Calculated properties

NbAg3 (P4/nmm) by DFT (r2SCAN) => formation enthalpy 0.16 eV atom⁻¹
NbZrW (Imma, #74) by DFT (PBEsol) => ρ(300 K) 37.6 μΩ-cm
Be$_2$CuScTe$_4$ (I$\bar{4}$2m, #121) by DD-r²SCANH => computed band gap 2.08 eV
ferroelectric LiNbO$_3$, (0001) biaxial strain, ε = -1% by LC-ωPBE => computed E$_g$ (direct) 10.60 eV [measured: unstrained LiNbO3 (R3c): smallest direct gap 4.3 eV (single crystal, 298 K, direct transition)]
BaCdH$_2$O$_2$At$_2$ (Cm, #8) by DSH => computed band gap 3.95 eV
SnTi$_2$Se$_6$ (R$\bar{3}$, #148) by rVV10 => electronic DOS in a window of about ±0.2 eV centered on the Fermi energy 0.453 states/eV per atom
In$_2$Ga$_5$Sb$_7$ (R3m, #160) by DFT (r2SCAN) => lattice constant a 4.424 angstrom, unit-cell parameter c 75.96 angstrom, D$_{calc}$ 5.535 g/cm³, mean nearest-neighbour (NN) spacing 2.685 angstrom
WSe$_3$ (Pbcm, #57) by DFT (PBEsol) => θ$_D$ from elastic constants 96.95 K
Ti$_3$S$_2$Se$_2$Te$_2$ (P3m1, #156) by HSE06+D3(BJ) => computed band gap 0.00 eV
LN-type ZnSnO$_3$, under uniaxial strain of +2.25% in the [0001] direction by PBEsol+D3(BJ) => cell volume per atom 11.3 A^3/atom
As$_2$S$_3$ (C2/m, #12) by DFT-LDA (remark: doubtful: it includes the strain energy of another functional's geometry) => formation enthalpy -0.20 eV atom⁻¹ [measured: As2S3 (P21/c): formation enthalpy -92 kJ/mol (with the value derived for the crystal, at 298 K, by fluorine combustion calorimetry)]
CsRbMgSe$_2$ (I$\bar{4}$m2, #119) by HSE06+BSE => median ħω of optical transitions 4.426 eV
CaLiAs (I4/mmm, #139) by PET-OMAD-S (machine-learned potential) => Voigt–Reuss–Hill shear modulus 27.99 GPa, modulus of elasticity (Hill average) 68.84 GPa, elastic stiffness constant C$_{11}$ 91.89 GPa, elastic stiffness constant C$_{12}$ 26.30 GPa, elastic stiffness constant C$_{13}$ 14.12 GPa, elastic stiffness constant C$_{33}$ 89.77 GPa
Ta3NbW2 (P4/mmm) by DFT (r2SCAN) => D$_{calc}$ 16.14 g/cm³, mean nearest-neighbour (NN) spacing 2.796 angstrom, lattice constant a 3.240 angstrom, unit-cell parameter c 9.838 angstrom, ⟨d⟩ from the W site to its 8 NNs 2.793 angstrom
HfZrTiN$_3$ (P6$_3$mc, #186) by hybrid DFT (HSE06) => electronic DOS in a window of about ±0.4 eV centered on the Fermi energy 0.247 states/eV per atom
CsInBr$_2$ (R$\bar{3}$m, #166) by mBEEF => computed band gap 3.27 eV
W$_2$InGaO$_8$ (Imm2, #44), P = 4.5 GPa by HSE12 => computed band gap 0.00 eV
ZrGeO4 (I41/a), +1.6% biaxial strain in the (100) plane by DFT (PBEsol) => cell volume per atom 10.6 A^3/atom [measured: unstrained ZrGeO4 (I41/a): volume 10.41 Å³/atom (diffraction)]
K$_2$YO$_6$I (Fm$\bar{3}$m, #225), (001) biaxial strain, ε$_∥$ = +3%, ε$_⊥$ = 0 by rVV10 => strain energy per atom 21.79 meV per atom, mean in-plane normal stress in the tension-positive convention 7.380 GPa
MoZn$_3$ (Pmm2, #25) by PBEsol+DMFT => maximum PM-phase persistent d-shell moment 0.147 μB, maximum equal-time d-shell moment 1.756 μB, quasiparticle mass renormalisation 1.127
SrCaSe$_4$ (C2, #5) by SCAN => computed band gap 0.86 eV
SrSnSeO6 (P312), on the lattice of CaSnSeO6 by PBEsol+D3(BJ) => computed band gap 2.00 eV
CaInAl (P$\bar{6}$2m, #189) by DFT (r2SCAN) => ρ(300 K) 38.4 μΩ-cm
rhombohedral K2InBiI6 (R-3) by DFT (r2SCAN) => electron effective mass 0.31 mₑ
CaIrCuZn (R3m) by DFT (r2SCAN) => lowest optical-branch frequency at the BZ center (negative for an imaginary mode) 84.18 cm⁻¹
Fr$_2$LuAgBr$_6$ (Fm$\bar{3}$m, #225), under uniaxial strain of -1.5% in the [110] direction by DFT (r2SCAN) => D$_{calc}$ 5.713 g/cm³, mean nearest-neighbour (NN) spacing 2.983 angstrom, d$_{min}$(Ag–first shell) 2.847 angstrom, distance from Ag to its farthest first-shell neighbor 2.892 angstrom, average lateral strain 0.489 %
Cd$_2$SiGeN$_4$ (I$\bar{4}$, #82) by hybrid DFT (HSE06) => cell volume per atom 12.3 A^3/atom
Rb$_4$SSe (P4/mmm, #123), (001) biaxial strain, ε = +1% by GAM => computed E$_g$ (direct) 1.554 eV
Ag$_2$GaBO$_4$ (I$\bar{4}$, #82) by DFT (r2SCAN) => cell volume per atom 11.2 A^3/atom
Cs$_3$Rb$_2$LiSb$_2$ (R$\bar{3}$m, #166) by DFT (PBEsol) (remark: doubtful) => total (electronic + ionic) dielectric constant 15.9
La$_2$SnTe (R$\bar{3}$m, #166) by DFT (r2SCAN) => cell volume per atom 35.6 A^3/atom
Sn$_2$TaSe$_4$Te$_2$ (C2/m, #12) by r²SCAN+D3(BJ) => bulk modulus 29 GPa